DFT results

We ran r2SCAN0 on chalcopyrite copper aluminum ditelluride (+3% (100) biaxial strain, out-of-plane dimension fixed) and found that its theoretical band gap is 2.90 eV. When unstrained CuAlTe2 (I-42d) is measured, the band gap is 2.06 eV.
When half-Heusler ZrRhBi (ε_biax = -1% in the (001) plane) is calculated with DFT (PBEsol) (remark: doubtful), the static permittivity is 25.1.
When Ga2In2N3As [Cm] is calculated with HSE06 hybrid DFT, the density of states within about 0.2 eV of the Fermi level is 0.092 states/eV per atom.
We ran r2SCAN meta-GGA on Ba3AlO [Pm-3m] (lattice parameters set to Ba3InO values) and found that its density of states within about 0.2 eV of the Fermi level is 0.973 states/eV per atom.
We ran r2SCAN meta-GGA on K4SeSO6 [P3m1] and found that its mean electron mass is 1.79 electron masses.
When Hf2RhZn [Fm-3m] is calculated with PET-OMAD-S (machine-learned potential) (remark: without LO-TO splitting), the top optical phonon is 166 cm⁻¹.
When RbLiMgTe2 [I-4m2] is calculated with r2SCAN meta-GGA, the mean lattice thermal conductivity at 300 K is 1.195 W/(m K), the lattice thermal conductivity across the c axis at 300 K is 1.535 W/(m K), the lattice thermal conductivity along the c axis at 300 K is 0.513 W/(m K) and the mean lattice thermal conductivity at 300 K with a single isotope of each element is 1.228 W/(m K).
When VNi2Si2 [I4/mmm] is calculated with HSE06 hybrid DFT, the lowest optical phonon at the zone centre (negative if imaginary) is 131.6 cm⁻¹.
We ran HSE06 hybrid DFT on PrYO2 [R-3m] and found that its theoretical band gap is 0.00 eV.
We ran evGW0@r2SCAN on weberite-type La3TaO7 [Cmcm] (+0.5% uniaxial strain along [100]) and found that its theoretical smallest direct gap is 5.727 eV. Experiment gives unstrained La3TaO7 (orthorhombic weberite, Cmcm) a band gap of 4.6 eV.
We ran HSE06 hybrid DFT on BaPb2O3 [Imma] and found that its density is 7.125 g/cm³, its mean distance to the nearest neighbour is 2.273 Å, its lattice constant a is 6.244 Å, its lattice constant b is 8.041 Å, its lattice constant c is 11.13 Å and its mean distance from the Pb site to its 3 nearest neighbours is 2.197 Å.
When YCo3B2 [P6/mmm] (at a pressure of 15 GPa) is calculated with HSE06 hybrid DFT, the lowest optical phonon at the zone centre (negative if imaginary) is 183.5 cm⁻¹.
When LaPd4Zn [Cmmm] is calculated with SCAN (remark: doubtful: it includes the strain energy of another functional's geometry), the energy of formation is -0.76 eV per atom.
When germanium dioxide (GeO2) [C2] is calculated with r2SCAN meta-GGA, the volume is 16.2 Å³ per atom. As measured, GeO2 (P42/mnm) has a volume of 9.21 Å³/atom (diffraction).
When Ni4Zn3Al [I4/mmm] (at a pressure of 5 GPa) is calculated with PBEsol+DMFT, the largest lasting moment of a d shell in the paramagnet is 0.036 μB, the largest instantaneous moment of a d shell is 0.916 μB and the mass enhancement of the quasiparticles is 1.206.
We ran AM05 on KSr2Nb3O10 [P4/mmm] (remark: doubtful) and found that its hole mass (harmonic mean over directions) is 2.172 m_e.
We ran HSE06+BSE on K2PbGeBr6 [R3] (at a pressure of 6 GPa) and found that its refractive index at 589 nm with excitons is 2.702.
We ran MACE-MPA-0 (machine-learned potential) on half-Heusler NbRuSb [F-43m] (ε_biax = -2.4% in the (001) plane) and found that its energy relative to the unstrained cell is 27.16 meV/atom and its mean in-plane stress, positive in tension is -9.353 GPa.
When SrTiF6 [R-3m] (-2.25% biaxial strain in the (0001) plane) is calculated with DFT-LDA, the mean electronic relative permittivity is 2.745, the long-wavelength refractive index (mean over directions) is 1.657 and the birefringence (extraordinary less ordinary index) is 0.042.
When InGa2AlSb4 [Amm2] is calculated with DFT (PBEsol), the elastic Debye temperature is 239.0 K.
We ran WC on In2NP [Pmc21] and found that its theoretical band gap is 0.00 eV.
When AlGaPBi [Cc] is calculated with mBEEF, the hole mass (harmonic mean over directions) is 0.131 m_e.
When NaHClBr [Cm] (-0.75% biaxial strain in the (100) plane) is calculated with AM05, the volume is 27.0 Å³ per atom.
We ran optB86b-vdW on SrCo2Ge2 [Fmmm] and found that its density of states within about 0.4 eV of the Fermi level is 0.590 states/eV per atom.
We ran r2SCAN meta-GGA on ZrAuHg4 [P6/mmm] and found that its volume is 21.0 Å³ per atom.
We ran PBEsol+D3 on K5H4Cl [Immm] and found that its theoretical smallest direct gap is 3.530 eV.
When ScGaN2 [P3m1] ([1-100] axis strained uniaxially by -3%) is calculated with PET-MAD-S 1.6 (machine-learned potential) (remark: without LO-TO splitting), the top optical phonon is 654 cm⁻¹.
We ran EAM (force field) on Mo3Ni [Pm-3n] and found that its lowest optical phonon at the zone centre (negative if imaginary) is 142.5 cm⁻¹.
When Na2GeBr2Cl2 [Cmmm] is calculated with HSE06 hybrid DFT (remark: doubtful: the cell and its end members may not have kept one structure), the energy of mixing from Na2GeBr4 and Na2GeCl4 in the Cmmm structure is -8.634 meV/atom.
When LaSc2InN4 [P4/mmm] is calculated with DFT (PBEsol), the volume is 13.6 Å³ per atom.
We ran vdW-DF-C09 on LiInSe2 [P-4m2] and found that its energy of formation is -0.87 eV per atom.
When orthorhombic tungsten phosphide (ε_biax = -2% in the (010) plane) is calculated with PET-OMat-S (machine-learned potential), the volume is 14.4 Å³ per atom. Measurements on unstrained WP (Pnma) find a volume of 14.39 Å³/atom (diffraction).